DFT results

[r2SCAN] cubic BAs (F-43m): Poisson's ratio from the Hill-averaged bulk and shear moduli = 0.136, polycrystalline longitudinal sound velocity = 7.908 km/s, isotropic aggregate VS = 5.134 km/s, elastic Debye temperature θD = 700.5 K; vs measured: Poisson's ratio 0.22 (cubic), Debye temperature 800 K (zincblende)
[MS1] NiPtFe (I4mm): net magnetic moment μ = 1.3 μ_B/atom
[LDA] MoIr4Al5 (P4/mmm) (remark: doubtful: it includes the strain energy of another functional's geometry): formation energy from the elements = -0.8 eV/atom
[DD-r2SCANH] magnesium telluride (R-3m), -0.5% biaxial strain in the (0001) plane: calculated bandgap energy = 3.4 eV; vs measured: unstrained MgTe (F-43m): band gap 3.67 eV (2 K)
[optPBE-vdW] Cu2SrTe2 (I4/mmm): atomic volume = 25 A^3/atom
[MACE-MPA-0 (machine-learned potential)] Co3ScB2 (P6/mmm), +3% uniaxial strain along [11-20], other dimensions held: elastic strain energy = 9.929 meV/atom, uniaxial stress (tension positive) = 10.01 GPa
[PBEsol] Fr2RbH3 (I4/mmm), -2% biaxial strain in the (100) plane (remark: without LO-TO splitting): ω_max(Γ) = 666 cm⁻¹
[PBEsol] BiHgZn2I3 (Pm): formation energy from the elements = -0.3 eV/atom
[SCAN] AlMo3W3Ta (R3): electronic density of states near the Fermi level (within about 0.2 eV) = 0.752 states/eV per atom
[r2SCAN] Al3NiIrRu (P3m1): calculated bandgap energy = 0.0 eV
[r2SCAN+D3(BJ)-ATM] Al4ZnAs4S (R3m): atomic volume = 22 A^3/atom
[HSE06] Zn2Rh2LaB (P4/mmm): electronic density of states near the Fermi level (within about 0.2 eV) = 0.235 states/eV per atom
[PET-OMat-S (machine-learned potential)] HgAlPSe (R3m): atomic volume = 25 A^3/atom
[r2SCAN] GaInSbAs (P4/nmm) (remark: doubtful: the cell and its end members may not have kept one structure): mixing energy relative to InGaSb2 and InGaAs2 in the P4/nmm structure = -0.684 meV/atom
[PBEsol] TiHfZn2O6 (R3): hole effective mass (harmonic mean over directions) = 2.164 m_e, GH = 77.63 GPa, modulus of elasticity (Hill average) = 206.0 GPa, second-order elastic constant C11 = 325.4 GPa, second-order elastic constant C12 = 165.6 GPa
[rVV10] Hf2SnS2Se4 (P3m1), +2% uniaxial strain along [11-20], other dimensions held: elastic strain energy = 3.445 meV/atom, uniaxial stress (tension positive) = 2.145 GPa
[r2SCAN] MgHfAu2 (Fm-3m), on the lattice of MgHfPd2 (remark: without LO-TO splitting): ω_max(Γ) = 275 cm⁻¹
[r2SCAN] AlGa2Pd2 (P-3m1): phonon resistivity ρph perpendicular to c at T = 300 K = 8.456 μΩ cm, phonon contribution to the c-axis resistivity at 300 K = 11.09 μΩ cm, electron-phonon interaction constant lambda = 0.273, 300 K electron mean free path = 16.59 nm
[HSE06+D3(BJ)] Hf3Se4Te2 (C2/m), -4.5% biaxial strain in the (100) plane, other dimensions held: calculated bandgap energy = 0.0 eV
[r2SCAN] Au4LuLa3O4 (I4mm): formation energy from the elements = -2.4 eV/atom
[rVV10] V4S5Te3 (P3m1) (remark: without LO-TO splitting): ω_max(Γ) = 340 cm⁻¹
[PET-OMat-S (machine-learned potential)] YZn3Ru2 (Cmmm): bulk modulus B0 = 117 GPa
[HSE06] Zn3Ni2Sr (P6/mmm): electronic density of states near the Fermi level (within about 0.2 eV) = 0.383 states/eV per atom
[RS-DDH] HgZn7Se8 (P3m1), on the lattice of HgZn7S8: calculated minimum direct band gap = 1.843 eV
[PBEsol] CaMg3H4N4 (P2): calculated bandgap energy = 2.1 eV
[r2SCAN] ZnCuPdSr (R3m): electron-phonon resistivity at 300 K = 12 μΩ cm
[r2SCAN] MgCa (Pm-3m), on the lattice of CaZn: electron-phonon resistivity at 300 K = 9 μΩ cm
[r2SCAN+D3(BJ)] BiSbP2S2 (P1): atomic volume = 27 A^3/atom
[PBEsol] RuNi3Mn2Sc2 (Fmmm): bulk modulus B0 = 149 GPa
[PBEsol] emplectite BiCuS2, -0.8% uniaxial strain along [001]: lowest optical phonon frequency at Γ (imaginary shown as negative) = 25.35 cm⁻¹, orientation-averaged phonon thermal conductivity at 300 K = 2.763 W/m·K, directionally averaged lattice thermal conductivity at 300 K without isotope scattering = 2.767 W/m·K; vs measured: unstrained BiCuS2 (Pnma): thermal conductivity 0.5 W/(m K) (300 K)
[r2SCAN] NbK3O4 (I4/mmm): lowest optical phonon frequency at Γ (imaginary shown as negative) = -512.2 cm⁻¹
[PBEsol] Ni4MoNbSi6 (Pm) (remark: doubtful: it relaxed to a cell whose proportions differ from the given one's by over 8%): electronic density of states near the Fermi level (within about 0.4 eV) = 0.402 states/eV per atom, GH = 81.03 GPa, modulus of elasticity (Hill average) = 211.2 GPa, ω_max(Γ) of the simulation cell = 393.6 cm⁻¹, mixing energy relative to MoNi2Si3 and NbNi2Si3 in the R3m structure = -3.520 meV/atom, Poisson's ratio from the Hill-averaged bulk and shear moduli = 0.303